Simulation summary

According to MACE-MPA-0 (machine-learned potential), Co2PdSi2 (space group P4/mbm) (+2.4% biaxial strain in the (100) plane) has an atomic volume of 11.9 Å³ per atom.
At the PBEsol level, Bi2In (space group P6/mmm) (-0.8% strain applied along the [1-100] axis) shows an atomic volume of 29.9 Å³ per atom.
According to LDA (VWN), HgAu2SiSe4 (space group I-42m) has a theoretical E_g of 0.00 eV.
At the rMS-RPBEl level, SnHfSe2Te2 (space group P3m1) (pressure: 1.5 GPa) shows an electronic density of states near the Fermi level (within about 0.2 eV) of 0.200 states/eV per atom.
According to TM, C6H18B3Cl6N3Pb3 (space group R3c) has an electron effective mass of 1.05 m_e.
According to HSE12s, Hg2PbSSe2 (space group Cmc21) (remark: doubtful) has an electron effective mass of 0.87 m_e.
According to PET-OMat-S (machine-learned potential), Al2CaAs2 (space group R-3m) (applied [1-100]–[11-20] shear of +3.6%) has an E(ε) − E(0) of 4.505 meV atom⁻¹ and a shear stress of 1.698 GPa.
At the HSE06 level, InNiZrLi (space group P4222) (remark: doubtful: it includes the strain energy of another functional's geometry) shows a formation energy from the elements of -0.20 eV per atom.
At the AM05 level, AuAg12Sb3 (space group Fmm2) (remark: doubtful: the average over energy may be far from the value at the Fermi level itself, and can even change the other way) shows an electronic density of states near the Fermi level (within about 0.4 eV) of 0.251 states/eV per atom.
According to SCAN, MnCrNb2 (space group Fm-3m) has an atomic volume of 14.3 Å³ per atom.
According to MACE-MPA-0+D3(BJ) (machine-learned potential), GaInTe2 (space group P3m1) has an elastic stiffness coefficient c44 of 11.01 GPa and a Poisson's ratio (Voigt–Reuss–Hill average) of 0.238.
According to r²SCAN, NaTiSe4 (space group P21/c) (+1% biaxial strain in the (010) plane) has a theoretical E_g of 1.18 eV.
At the MS2 level, AlPSe (space group P21/m) shows an electron effective mass of 0.36 m_e.
At the LDA level, IrZrSr2O6 (space group C2/m) (pressure: 4 GPa) shows a theoretical E_g of 0.00 eV.
Experimentally, unstrained ZnSe (phase not stated) has an electron mass of 0.17 m_e (300 K, zincblende and wurtzite not distinguished). According to PBEsol, wurtzite ZnSe (-1.5% strain applied along the [11-20] axis) has an electron effective mass of 0.10 m_e.
According to HSE06+D3, SnBiSe3 (space group R-3) (+0.8% biaxial strain in the (0001) plane) has a theoretical E_g of 0.58 eV.
According to PBEsol, CrGeO4 (space group P-421m) has an electronic density of states near the Fermi level (within about 0.4 eV) of 0.208 states/eV per atom, a spin polarisation near the Fermi level of 99.56 % and a maximum site-projected spin moment of 1.995 Bohr magnetons.
According to PBEsol, Hf2UO6 (space group C2/m) has an atomic volume of 13.8 Å³ per atom.
Experiment gives C10H6F6N2O2 (P-1) at ambient pressure a volume of 10.64 Å³/atom (294 K, diffraction). At the r²SCAN+D3(BJ) level, C10H6F6N2O2 (space group P-1) (pressure: 6 GPa) shows an atomic volume of 8.1 Å³ per atom.
According to BEEF-vdW, KHSe (space group P21/m) (remark: doubtful: it relaxed to a cell whose proportions differ from the given one's by over 8%) has an atomic volume of 27.9 Å³ per atom.
At the HSE06 level, orthorhombic ZrCaO3 (space group Pnma) shows a maximum first-shell bond length around oxygen of 2.455 Å.
At the r²SCAN level, SnAlAuSe4 (space group I-4) shows a median photon energy of the optical transitions of 4.415 eV.
At the HSE06 level, Na3TaSe4 (space group I-42m) shows an atomic volume of 32.6 Å³ per atom.
According to HSE06, PdNiV6 (space group Pm-3) has a theoretical E_g of 0.00 eV.
According to TASK, ZnBeSeTe (space group Pmm2) ((010) in-plane biaxial strain of -3%, no out-of-plane cell relaxation) has a theoretical lowest direct band-gap energy E_dir of 2.384 eV.
At the DD-RSH-CAM level, H-type La2Si2O7 (space group P-1) (-1.5% strain applied along the [010] axis) shows a theoretical lowest direct band-gap energy E_dir of 8.667 eV.
According to PET-MAD-S 1.6 (machine-learned potential), MoZr4N4 (space group I4/m) (+1.5% biaxial strain parallel to (001)) has an E(ε) − E(0) of 8.888 meV atom⁻¹ and a half-trace of the in-plane stress tensor (compression negative) of 7.198 GPa.
According to LDA, 2H-NbSe2 (+1.5% strain applied along the [1-100] axis) has an electronic density of states near the Fermi level (within about 0.2 eV) of 0.971 states/eV per atom.
At the PBEsol level, Ga2Co5Fe (space group I4/mmm) (+1% strain applied along the [100] axis) shows an electronic density of states near the Fermi level (within about 0.2 eV) of 0.941 states/eV per atom, a spin polarisation near the Fermi level of -57.20 %, a maximum site-projected spin moment of 2.695 Bohr magnetons, an E(ε) − E(0) of 0.642 meV atom⁻¹ and a uniaxial stress (tension positive) of 1.999 GPa.
According to LDA, Ga4BN4As (space group R3m) (pressure: 2 GPa) has an electronic density of states near the Fermi level (within about 0.2 eV) of 0.124 states/eV per atom.
According to HSE06, SrSc2HfO6 (space group R-3) has an atomic volume of 14.0 Å³ per atom.
According to rev-vdW-DF2, paraguanajuatite (Bi2Se3) (+1% strain applied along the [11-20] axis) has an E(ε) − E(0) of 0.510 meV atom⁻¹ and a uniaxial stress (tension positive) of 0.576 GPa.